α-cristobalite germanium dioxide, +1.6% isotropic strain within the (110) plane / PBE+D3(BJ) / mean atomic volume 14.6 Å³ per atom [expt.: unstrained GeO2 (P42/mnm): volume = 9.23 Å³/atom (diffraction)]